Within HSE12s, Pt2Hf2Sr in I4/mmm is found to have a calculated band gap of 0.00 eV.

CuRu2W in Pmmm was studied in PET-MAD-S 1.6 (machine-learned potential), where its shear modulus (Hill average) equals 40.19 GPa, its Young's modulus (Hill average) equals 114.5 GPa, its Poisson's ratio (Hill average) equals 0.424, its longitudinal speed of sound in a polycrystal equals 4.724 km/s, its transverse speed of sound in a polycrystal equals 1.715 km/s and its elastic Debye temperature equals 242.6 K.

CuNbHf in P4/nmm (on the lattice of HfMoCu) was studied in DFT-r2SCAN (remark: without LO-TO splitting), where its highest zone-center phonon equals 255 cm-1.

Within DFT-r2SCAN, lithium niobite (LiNbO2) (-1% uniaxial strain along [11-20]) is found to have a lattice constant c of 10.45 Å, a density of 5.784 g/cm³, a mean distance to the nearest neighbour of 2.107 Å, a shortest distance from Nb to its first shell of neighbours of 2.129 Å, a longest distance from Nb to its first shell of neighbours of 2.140 Å and a mean transverse strain of 0.192 %. In experiments on unstrained LiNbO2 (hexagonal, P63/mmc), a = 2.906, c = 10.447 Å (X-ray powder diffraction).

Within DFT-PBEsol, Zn3C in R-3m is found to have a bulk modulus of 75 GPa.

Within DFT-r2SCAN, MoTaSi in P-62m is found to have a formation energy of -0.57 eV/atom.

Sr3Ca3Pt3Ag2Au in C2 (+1.2% biaxial strain in the (100) plane) was studied in rVV10, where its density of states within about 0.4 eV of the Fermi level equals 0.414 states/eV per atom.

rubidium niobate (RbNbO3) in P4mm was studied in MACE-MPA-0 (machine-learned potential), where its volume equals 18.0 Å³/atom. Measurements on RbNbO3 (P-1) find a volume of 17.24 Å³/atom (diffraction).

Ag2SrTe2 in P-3m1 was studied in DFT-HSE06, where its calculated smallest direct gap equals 1.718 eV and its hole mass (harmonic mean over directions) equals 0.259 m_e.

Within DFT-HSE06, Ba2SbAsO6 in Fm-3m (remark: doubtful: two programs disagree under PBEsol) is found to have a mean distance to the nearest neighbour of 2.116 Å and a mean distance from As to its 6 nearest neighbours of 1.869 Å.

Ta8Ge3C in P422 was studied in DFT-PBEsol, where its lowest optical phonon at the zone centre (negative if imaginary) equals 72.10 cm⁻¹.

LuTaC2 in R-3m was studied in DFT-HSE06, where its calculated band gap equals 0.00 eV.

Within TM, Os2N in P63/mmc is found to have a formation energy of 0.72 eV/atom.

Within DFT-r2SCAN, ordered Ga0.75Al0.25As0.5Sb0.5 in R3m (+2% uniaxial strain along [1-100], other dimensions held) is found to have a lowest optical phonon at the zone centre (negative if imaginary) of 42.43 cm⁻¹.

Within DFT-PBEsol, PdZnF4 in I-4 (remark: doubtful) is found to have a hole mass (harmonic mean over directions) of 4.466 m_e.

Within r2SCAN+D3(BJ)-ATM, NbLaSrBaO6 in Cm (remark: doubtful) is found to have a hole mass (harmonic mean over directions) of 3.234 m_e.

Within DFT-HSE06, TaScSr2O6 in P4/mmm is found to have a formation energy of -3.28 eV/atom.

Within DFT-r2SCAN, AuCu3Ba8 in C2/m is found to have a mean distance from Cu to its 8 nearest neighbours of 3.392 Å and a mean distance from Au to its 8 nearest neighbours of 3.401 Å.

Ga2MnBaGe in P4/mmm (+2.4% biaxial strain in the (100) plane, other dimensions held) was studied in DFT-PBEsol, where its density of states within about 0.2 eV of the Fermi level equals 0.441 states/eV per atom, its energy relative to the unstrained cell equals 15.74 meV/atom and its mean in-plane stress, positive in tension equals 4.838 GPa.

Within rev-vdW-DF2, GaBNAs in P-6m2 (+1% biaxial strain in the (0001) plane) is found to have a volume of 16.5 Å³/atom.

Within DFT-r2SCAN, Zr3ON in R-3 is found to have a formation energy of -1.96 eV/atom.

Within EAM (force field), Cu2Ni in Cmcm is found to have a volume of 11.7 Å³/atom.

Al6GaBN8 in P-4m2 (+1% biaxial strain in the (001) plane) was studied in DFT-HSE06, where its calculated smallest direct gap equals 4.356 eV.

Within DFT-HSE06, ordered Mg0.5Cd0.5Ge2 in P2/m is found to have a density of states within about 0.4 eV of the Fermi level of 0.209 states/eV per atom and an energy of mixing from MgGe2 and CdGe2 in the R-3m structure of 9.403 meV/atom.

Ge5Si2C in Cmm2 (at 8 GPa) was studied in DFT-r2SCAN, where its volume equals 17.5 Å³/atom.

Within DFT-PBEsol, ScNbSn in P4/nmm is found to have a lowest optical phonon at the zone centre (negative if imaginary) of 83.31 cm⁻¹.

Within mBEEF, GeSi5C2 in Amm2 is found to have a formation energy of 0.31 eV/atom.

AlMo in Pmma (on the lattice of MoPt) was studied in DFT (LDA), where its density of states within about 0.2 eV of the Fermi level equals 0.574 states/eV per atom and its mean Fermi velocity equals 5.362 10⁵ m/s.

Ca2CdNSb in P4/mmm (on the lattice of Ca2ZnNSb) was studied in HSE12, where its lowest optical phonon at the zone centre (negative if imaginary) equals -42.72 cm⁻¹.

Within rVV10, HgAcO6I in P312 is found to have a volume of 16.2 Å³/atom.

AuRb2Cl in Fm-3m was studied in EV93, where its calculated smallest direct gap equals 3.857 eV.

PbLaSbO6 in P312 was studied in BLYP, where its elastic constant C33 equals 126.3 GPa, its elastic constant C44 equals 48.14 GPa, its Poisson's ratio (Hill average) equals 0.314, its longitudinal speed of sound in a polycrystal equals 5.036 km/s, its transverse speed of sound in a polycrystal equals 2.621 km/s and its elastic Debye temperature equals 347.4 K.